Calculations on TiVP (P-62m) with PBEsol+DMFT yield a calculated energy band gap of 0.00 eV.
Calculations on La2CuPS5 (Ima2) with DFT (r2SCAN) yield a calculated energy band gap of 1.84 eV.
Calculations on Nb3Al5 (Cmmm) with WC yield a calculated energy band gap of 0.00 eV.
Calculations on SnTaSbO6 (C2) with hybrid DFT (HSE06) yield a calculated energy band gap of 2.19 eV.
Calculations on MoGe (P2_13) with hybrid DFT (HSE06) yield a calculated energy band gap of 0.00 eV.
Calculations on Zr2WTiSi4 (Pm) with hybrid DFT (HSE06) yield a calculated energy band gap of 0.00 eV.
With HISS, we obtain for GaAlAsBi (P3m1) (in the unit cell of GaAlAsSb) a calculated energy band gap of 0.00 eV.
Calculations on full-Heusler Ba2AuSb ((001) in-plane biaxial strain of +4.5%) with hybrid DFT (HSE06) yield a calculated energy band gap of 0.81 eV.
With hybrid DFT (HSE06), we obtain for La2PtPdP2 (P-6m2) (+2% (0001) biaxial strain, out-of-plane dimension fixed) a calculated energy band gap of 0.00 eV.
Calculations on TaZrN2 (P-62m) (in the unit cell of TaNbN2) with hybrid DFT (HSE06) yield a calculated energy band gap of 0.00 eV.
Calculations on LiSc2TaO6 (R3) (+2.25% biaxial strain in the (0001) plane) with optPBE-vdW yield a calculated energy band gap of 4.00 eV.
Calculations on YTaAs (I4/mmm) with HSEsol yield a calculated energy band gap of 0.00 eV.
With hybrid DFT (HSE06), we obtain for 2H-CuAlO2 (P63/mmc) (-0.8% biaxial strain in the (10-10) plane) a calculated energy band gap of 3.58 eV.
With HSE12s+SOC, we obtain for MgPtPdGa (Pmmm) a calculated energy band gap of 0.00 eV.
With hybrid DFT (HSE06), we obtain for Lu2AsTe (R-3m) a calculated energy band gap of 0.00 eV.
When BaSe3 (P-421m) is measured, the band gap is 1.6 eV (powder, optical absorption edge). Calculations on BaSe3 (Cmcm) with HSE12s yield a calculated energy band gap of 1.15 eV.
Calculations on Sc2Ru3Pt (R-3m) with WC yield a calculated energy band gap of 0.00 eV.
With DFT (LDA), we obtain for Tl2LiIrCl6 (I4/m) a calculated energy band gap of 1.33 eV.
With Hartree-Fock, we obtain for In4AsPSb2 (I-4) (uniaxially strained by +2% along [001], zero transverse strain) a calculated energy band gap of 5.40 eV.
Calculations on Cd6Zn2SSe7 (P3m1) ((0001) in-plane biaxial strain of +3%) with hybrid DFT (HSE06) yield a calculated energy band gap of 1.62 eV.
With hybrid DFT (HSE06), we obtain for ZrTi2Ru (P4mm) a calculated energy band gap of 0.00 eV.
Calculations on Mg4Cl3FAt4 (I-42m) with DD-RSH-CAM yield a calculated energy band gap of 2.93 eV.
Calculations on Ti2HfMo2 (R-3m) with DFT (r2SCAN) yield a calculated energy band gap of 0.00 eV.
With DFT (r2SCAN), we obtain for AuAlSe2 (P4_2/m) a calculated energy band gap of 3.10 eV.